Simulation summary

Ca2Cu2Zn [C2/c, #15]; r²SCAN; volume: 20.6 Å³ per atom
Rh3Zn2Ga [Cmmm, #65]; r²SCAN; volume: 13.3 Å³ per atom
EuHfSb2 [R-3m, #166]; r2SCAN+rVV10; volume: 28.3 Å³ per atom
FePt3 [Pmmn]; r²SCAN; volume: 14.7 Å³ per atom; vs measured: FePt3 (Pm-3m): volume 14.42 Å³/atom (diffraction)
V4FeRu5 [P4/mmm]; r²SCAN; volume: 13.4 Å³ per atom
Cs3RbAg2Sb2 [Pm, #6]; r2SCAN+rVV10; volume: 39.9 Å³ per atom
NaPmIn2I6 [R3]; r2SCAN+rVV10; volume: 42.4 Å³ per atom
MgPd12In3 [P4/mmm, #123]; r²SCAN; volume: 15.8 Å³ per atom
Zr6Al2P [P-62m, #189]; r²SCAN; volume: 20.5 Å³ per atom
YScCu2 [P4/mmm]; r²SCAN; volume: 18.9 Å³ per atom
hafnium oxide (HfO2) [P2_12_12, #18]; r²SCAN; volume: 10.9 Å³ per atom; vs measured: HfO2 (P21/c): volume 11.53 Å³/atom (diffraction)
Sc2NbSi2 [P4/mbm, #127]; r²SCAN; volume: 18.1 Å³ per atom